First-principles data

Ca2V3O5 (space group P4_2/m) | DFT-r2SCAN | atomic volume 11 Å^3/atom
Mn2SbN3 (space group Cmc21) | r2SCAN+rVV10 | atomic volume 13 Å^3/atom
Mn3C (space group I-42m) | DFT-r2SCAN | atomic volume 10 Å^3/atom
UAu2 (space group P6/mmm) | DFT-r2SCAN | atomic volume 21 Å^3/atom; vs experiment: volume = 20.31 Å³/atom (diffraction)
Cs2SbBrCl5 (space group I4_1/amd) | HSEsol | atomic volume 32 Å^3/atom
Zr3Ti2Sn3 (space group P6_3/mcm) | DFT-r2SCAN | atomic volume 21 Å^3/atom
GdReO4Cl2 (space group C2/m) | DFT-r2SCAN | atomic volume 24 Å^3/atom
AlPO4 (space group P-3) | DFT-r2SCAN | atomic volume 25 Å^3/atom; vs experiment: AlPO4 (P3121): volume = 12.86 Å³/atom (diffraction)
Gd2U14O31 (space group Fmm2) | r2SCAN+U | atomic volume 14 Å^3/atom
KNaZnSn (space group Pmmn) | r2SCAN+rVV10 | atomic volume 30 Å^3/atom
Pb2ReO4F3 (space group Pmn2_1) | r2SCAN+rVV10 | atomic volume 16 Å^3/atom
YTh2Ni3Al3 (space group Amm2), no spin | DFT-r2SCAN | atomic volume 19 Å^3/atom
Zr3Co3Ga2Si (space group Amm2) | DFT-PBE | atomic volume 15 Å^3/atom
brookite TiO2 (space group Pbca) | r2SCANh | atomic volume 11 Å^3/atom; vs experiment: volume = 10.72 Å³/atom (diffraction)
CrO3 (space group P-1) | r2SCAN+rVV10 | atomic volume 13 Å^3/atom; vs experiment: CrO3 (Ama2): volume = 14.71 Å³/atom (diffraction)
Pr4Mn3GeO12 (space group P-1) | r2SCAN+U | atomic volume 12 Å^3/atom
Fe2Co5Al (space group I4/mmm) | DFT-r2SCAN | atomic volume 11 Å^3/atom
β-GaO(OH) (space group Pmn2_1) | DFT-r2SCAN | atomic volume 8 Å^3/atom; vs experiment: GaO(OH) (Pnma): volume = 8.21 Å³/atom (303 K, diffraction)
NaMnTiI7 (space group P6_3mc) | DFT-PBE | atomic volume 58 Å^3/atom
Ba2CeWO6 (space group R-3) | r2SCAN+U | atomic volume 16 Å^3/atom
Gd2S3-type Sc2O3 | DFT-PBE | atomic volume 11 Å^3/atom; vs experiment: Sc2O3 (Ia-3): volume = 11.89 Å³/atom (296 K, diffraction)
RbMn2CuP2 (space group P4/nmm) | r2SCAN+rVV10 | atomic volume 19 Å^3/atom
HfCu2Zn (space group Fm-3m) | DFT-r2SCAN | atomic volume 14 Å^3/atom
YOs2B2 (space group I4/mmm) | DFT-r2SCAN | atomic volume 15 Å^3/atom
TiNiGe (space group R3m) | DFT-r2SCAN | atomic volume 14 Å^3/atom
Rb3NbS4 (space group I-43m) | r2SCAN+rVV10 | atomic volume 32 Å^3/atom
NbOs2 (space group Cmcm) | DFT-r2SCAN | atomic volume 15 Å^3/atom
NaHfI5 (space group Cmmm) | DFT-r2SCAN | atomic volume 52 Å^3/atom
LuRu2B2 (space group I4/mmm) | DFT-r2SCAN | atomic volume 14 Å^3/atom
ScNiSi2 (space group Cmcm) | DFT-r2SCAN | atomic volume 15 Å^3/atom
Cs2PbSnI6 (space group Fm-3m) | HSEsol | atomic volume 48 Å^3/atom
Ca2HfZrO6 (space group P2_1/c) | DFT-r2SCAN | atomic volume 13 Å^3/atom